Compound & Space group & Case & Functional & Remark & Result & measured \\
\hline
scheelite-type LuVO4 & I41/a & - & PBEsol & - & B$_{0}$ 162 GPa & LuVO4 (I41/amd): bulk modulus 147 GPa (powder, high-pressure X-ray diffraction in methanol-ethanol) \\
rubidium iodate & R3m, #160 & - & PBEsol & - & wavenumber of the lowest-lying optical phonon at the Brillouin zone centre (negative if imaginary) 78.56 cm⁻¹ & - \\
ordered CdS$_{0.25}$Se$_{0.5}$Te$_{0.25}$ & I$\bar{4}$, #82 & - & PBEsol & - & theoretical VBM–CBM gap 0.55 eV & - \\
ZrNbWPd & Immm & - & HSE06 & - & average volume per atom 17.2 Å^3/atom & - \\
Sc2GaAlN4 & P4/mmm & +2.4% biaxial strain in the (001) plane & r²SCAN50 & - & theoretical VBM–CBM gap 4.49 eV & - \\
Cd$_{2}$HfSnO$_{6}$ & R3, #146 & (0001) biaxial strain, ε = +3% & r2SCAN & - & lattice parameter along the a axis 5.701 Å; c 13.76 Å; D$_{calc}$ 7.951 g/cc; average nearest-neighbor distance 2.116 Å; minimum distance from Cd to its nearest neighbors 2.258 Å; longest Cd–X distance (X = first-shell neighbor) 2.266 Å & - \\
MgPb$_{4}$Te$_{2}$S$_{2}$Se & C2/m, #12 & - & r2SCAN & doubtful: the cell and its end members may not have kept one structure & enthalpy of mixing ΔH$_{mix}$ from the C2/m end members MgPb$_{4}$S$_{4}$Se and MgPb$_{4}$Te$_{4}$Se 35.11 meV atom⁻¹ & - \\
CaBiN & Pmmn & - & PET-OMAD-S (machine-learned potential) & - & B$_{0}$ 52 GPa & - \\